formula	space group	lab value	theory	result
Br6CaTh	No. 51	-	HSE06	theoretical least direct gap 3.29 eV
CsOH·6H2O	No. 25	-	r2SCAN+rVV10	formation energy -1.13 eV/atom
Li2Mn2O5	No. 5	-	r2SCAN+U	theoretical least direct gap 1.87 eV
Rb2SSiTe2	No. 12	-	r2SCAN	density 3.60 g/cm³; cohesive energy 3.23 eV/atom
La4BiAuO4	Cmmm	-	PBE	magnetic moment 0.00 μB/atom
Cs2La2Ti3O10	I4/mmm	-	r2SCAN	bulk modulus 66 GPa
KAl(SO4)2	P-3m1	KAl(SO4)2 (P321): density 2.75 g/cm³	r2SCAN	density 2.64 g/cm³; energy above competing phases 37 meV/atom; cohesive energy 4.78 eV/atom
BaS3Ta	No. 194	volume 23.31 Å³/atom (diffraction)	HSEsol	volume 22.7 Å³/atom
N2O8Rb2Ti5	No. 8	-	r2SCAN+rVV10	magnetic moment 0.00 μB/atom
Cl5O3PS	No. 1	-	r2SCAN+rVV10	magnetic moment 0.00 μB/atom
GaIO	No. 29	-	r2SCAN+D4	theoretical excess of a free layer's least direct gap over its band gap 0.06 eV; depth of a free layer's highest filled level below the vacuum's 5.74 eV; step in the vacuum level across a free layer 0.00 eV; theoretical excess of a free layer's band gap over the crystal's 0.28 eV; net moment of a free layer 0 μB per nm²
AgPd2Sn6	No. 71	-	r2SCAN	magnetic moment 0.00 μB/atom
Br10Cs4I2Sn3	No. 83	-	r2SCAN+rVV10	density 4.51 g/cm³; energy above competing phases 33 meV/atom; cohesive energy 2.97 eV/atom; states at Fermi level 0.17 per eV per atom
SSe2Zr	No. 11	-	r2SCAN+rVV10	formation energy -1.33 eV/atom
F6Hg2Rb	No. 83	-	r2SCANh	volume 19.6 Å³/atom
Ba2O6ReSc	No. 225	ordered moment 0.52 μB (powder, for Re, 6 K, elastic neutron scattering)	r2SCAN	largest atomic moment 0.84 μB; magnetisation 0.00 T; size of the spin polarisation at Fermi level 0.0 %; lead of parallel spins over the best other order -15 meV per magnetic atom
Br9K5Rb4	No. 139	-	PBE	formation energy -1.71 eV/atom
InNaSeTe	No. 24	-	HSEsol	volume 33.1 Å³/atom
Sc4Mg3Zr2Cd3	P-62m	-	the learned potential PET-MAD, at its own relaxed structure and not DFT's	volume, as a learned potential alone relaxes it 22.92 Å³ per atom; formation energy, as a learned potential alone relaxes it 0.002 eV per atom; energy above rivals, as a learned potential alone relaxes it 185 meV per atom
Fe4GeTe2	No. 166	-	r2SCAN+rVV10	density 6.76 g/cm³; cohesive energy 4.16 eV/atom; states at Fermi level 0.422 per eV per atom
RbSrPaO4	I4mm	-	r2SCAN	theoretical band gap 3.75 eV
K2TaCl6 (potassium hexachlorotantalate(IV))	No. 139	-	r2SCAN+rVV10	theoretical band gap 0.40 eV
CsHfLaO4	No. 62	-	HSEsol	volume 16.1 Å³/atom
PS3Zn	No. 80	PS3Zn (monoclinic, C2/m): density 3.24 g/cm³ (calculated from X-ray cell)	r2SCAN	density 1.41 g/cm³; energy above competing phases 92 meV/atom; cohesive energy 3.19 eV/atom
Cs2NiPdCl6	Fm-3m	-	r2SCAN+U	formation energy -1.41 eV/atom
Cu2KSe4V	No. 40	-	r2SCAN	magnetic moment 0.00 μB/atom
BiLiO7P2	No. 5	-	r2SCAN	formation energy -2.21 eV/atom
CoPt2RhSn4	No. 10	-	r2SCAN	density 11.15 g/cm³; energy above competing phases 74 meV/atom; cohesive energy 4.70 eV/atom; states at Fermi level 0.43 per eV per atom
AsF4K	No. 4	-	HSE06	theoretical band gap 6.29 eV
BrCl2Rb	No. 140	-	r2SCAN	volume 33.4 Å³/atom
B2Os3Y	No. 191	-	PBE	magnetic moment 0.00 μB/atom
CrH4Ti	No. 166	-	r2SCAN	density 4.11 g/cm³; energy above competing phases -3 meV/atom; cohesive energy 3.20 eV/atom; states at Fermi level 0.25 per eV per atom